{"formula": "MgPb3TeS2Se", "sg": "P1", "case": "at 0.5 GPa", "xc": "SCAN0", "calculated band gap [eV]": 1.78}
{"formula": "C28H10F8S4", "sg": "P21/c", "xc": "rVV10", "formation energy [eV per atom]": -0.32}
{"formula": "MnGaGe", "sg": "P4/nmm, tetragonal", "case": "+1.2% biaxial strain in the (001) plane", "xc": "PBEsol+DMFT", "largest lasting moment of a d shell in the paramagnet [μB]": 1.832, "largest instantaneous moment of a d shell [μB]": 2.535}
{"formula": "BaCo2Si", "sg": "Pmmn", "xc": "DFT (PBEsol)", "volume [Å³ per atom]": 19.7}
{"formula": "MnIr₂Al₄", "sg": "R3̄m, rhombohedral", "xc": "SOGGA", "net magnetic moment [μB per atom]": 0.44}
{"formula": "KIrAu3C6N6", "sg": "P312", "xc": "DFT (PBEsol)", "density of states within about 0.4 eV of the Fermi level [states/eV per atom]": 0.214}
{"formula": "Pt₂Ge₃", "sg": "P6₃/mmc, hexagonal", "xc": "AM05", "formation energy [eV per atom]": -0.40}
{"formula": "H₂TaNbO₆", "sg": "R3, rhombohedral", "xc": "hybrid DFT (HSE06)", "calculated band gap [eV]": 3.87}
{"formula": "Ba₂AlO₄", "sg": "I4/mmm, tetragonal", "xc": "DFT (PBEsol)", "bulk modulus [GPa]": 100}
{"formula": "Fe5Sn2Si", "sg": "Cmmm", "xc": "PBEsol+DMFT", "remark": "not the ground state", "largest lasting moment of a d shell in the paramagnet [μB]": 2.262, "largest instantaneous moment of a d shell [μB]": 2.542}
{"formula": "CrAu₅", "sg": "C2/m, monoclinic", "case": "+1% uniaxial strain along [001]", "xc": "PET-OMat-S (machine-learned potential)", "volume [Å³ per atom]": 17.5}
{"formula": "MoGa₆", "sg": "Fm3̄m, cubic", "xc": "PET-OMat-S (machine-learned potential)", "remark": "doubtful: the cell is unstable against strain in DFT", "shear modulus (Hill average) [GPa]": 50.19, "Young's modulus (Hill average) [GPa]": 125.9, "elastic constant C11 [GPa]": 158.5, "elastic constant C12 [GPa]": 49.05, "elastic constant C44 [GPa]": 47.36, "Poisson's ratio (Hill average)": 0.255}
{"formula": "LiCa₂AgP₂", "sg": "P6̄m2, hexagonal", "xc": "DFT (PBEsol)", "remark": "doubtful", "mean electronic relative permittivity": 11.77, "long-wavelength refractive index (mean over directions)": 3.431}
{"formula": "LaRuSbO₆", "sg": "P312, trigonal", "xc": "DFT (r2SCAN)", "net magnetic moment [μB per atom]": 0.22}
{"formula": "Au2AgCu2Sn2", "sg": "C2/m", "xc": "PET-OMAD-S (machine-learned potential)", "remark": "without LO-TO splitting", "highest zone-center phonon frequency [cm⁻¹]": 190}
{"formula": "FeMnCo₂Pd₈", "sg": "P3̄1m, trigonal", "xc": "DFT (r2SCAN)", "formation energy [eV per atom]": -0.10}
{"formula": "C₄OS₅", "sg": "Pc, monoclinic", "xc": "HSE06+D3", "lattice constant a [Å]": 4.102, "lattice constant b [Å]": 11.08, "lattice constant c [Å]": 8.950, "density [g/cm³]": 1.908, "mean distance to the nearest neighbour [Å]": 1.527, "β of the conventional cell [°]": 106.3, "experiment": "a = 3.964, b = 11.021 Å (single crystal, 294 K, single-crystal X-ray diffraction, on the paper's own axes)"}
{"formula": "LiSiNO", "sg": "Pmmn", "xc": "DFT (PBEsol)", "density [g/cm³]": 3.569, "mean distance to the nearest neighbour [Å]": 1.865, "lattice constant a [Å]": 2.712, "lattice constant b [Å]": 3.834, "lattice constant c [Å]": 5.819, "mean distance from the Si site to its 6 nearest neighbours [Å]": 1.873}
{"formula": "SmAgO₂", "sg": "R3̄m, rhombohedral", "xc": "DFT (PBEsol)", "density of states within about 0.2 eV of the Fermi level [states/eV per atom]": 1.355, "mean Fermi velocity [10⁵ m/s]": 0.638, "spin polarisation near the Fermi level [%]": 100, "largest spin moment on one atom [μB]": 5.021}
{"formula": "IrRhIn₄", "sg": "P4/mmm, tetragonal", "xc": "SCAN", "density of states within about 0.2 eV of the Fermi level [states/eV per atom]": 0.491}
{"formula": "Ge₇S₂Se₂Te₃", "sg": "R3̄m, rhombohedral", "xc": "DFT (r2SCAN)", "calculated smallest direct gap [eV]": 0.243}
{"formula": "Y₂FeAu", "sg": "P4/mmm, tetragonal", "xc": "DFT (PBEsol)", "volume [Å³ per atom]": 20.3}
{"formula": "Ta₄AuC₂As", "sg": "P6̄m2, hexagonal", "case": "-0.8% biaxial strain in the (0001) plane", "xc": "TM", "calculated band gap [eV]": 0.00}
{"formula": "Ba₂ScAgO₄", "sg": "P4/mmm, tetragonal", "xc": "hybrid DFT (HSE06)", "formation energy [eV per atom]": -2.60}
{"formula": "Rh₄NiCu₅", "sg": "P3m1, trigonal", "case": "+1% biaxial strain in the (0001) plane, other dimensions held", "xc": "hybrid DFT (HSE06)", "calculated band gap [eV]": 0.00}
{"formula": "TbPdC₂", "sg": "Amm2, orthorhombic", "xc": "DFT (PBEsol)", "density [g/cm³]": 8.953, "mean distance to the nearest neighbour [Å]": 1.864, "lattice constant a [Å]": 3.534, "lattice constant b [Å]": 4.751, "lattice constant c [Å]": 6.393, "mean distance from the Pd site to its 4 nearest neighbours [Å]": 2.097}
{"formula": "CaLa₂TiO₆", "sg": "R3̄, rhombohedral", "case": "on the lattice of CaLa2ZrO6", "xc": "DD-r2SCANH", "calculated band gap [eV]": 5.31}
{"formula": "Pt3TeSe3S2", "sg": "Cm", "case": "-4.5% biaxial strain in the (010) plane", "xc": "DFT (PBEsol)", "lattice constant a [Å]": 11.43, "lattice constant b [Å]": 3.827, "lattice constant c [Å]": 7.891, "density [g/cm³]": 9.809, "mean distance to the nearest neighbour [Å]": 2.432, "shortest distance from Pt to its first shell of neighbours [Å]": 2.363}
{"formula": "U3Si", "sg": "I4/mmm", "case": "started as Fmmm", "xc": "PET-OMat-S (machine-learned potential)", "remark": "without LO-TO splitting", "highest zone-center phonon frequency [cm⁻¹]": 286}
{"formula": "Sc₂In₂C", "sg": "R3̄m, rhombohedral", "xc": "v2-sregTM", "density of states within about 0.2 eV of the Fermi level [states/eV per atom]": 0.510}
{"formula": "TiAu₄", "sg": "I4/m, tetragonal", "case": "+1% biaxial strain in the (001) plane", "xc": "DFT (r2SCAN)", "lattice constant a [Å]": 6.599, "lattice constant c [Å]": 3.909, "density [g/cm³]": 16.30, "mean distance to the nearest neighbour [Å]": 2.802, "shortest distance from Au to its first shell of neighbours [Å]": 2.794, "longest distance from Au to its first shell of neighbours [Å]": 3.068, "experiment": "unstrained TiAu4 (NiMo4 type, I4/m): a = 6.459 Å"}
{"formula": "SnPb₂Si₁₃", "sg": "P4̄2m, tetragonal", "xc": "MACE-MPA-0 (machine-learned potential)", "lowest optical phonon at the zone centre (negative if imaginary) [cm⁻¹]": 51.87}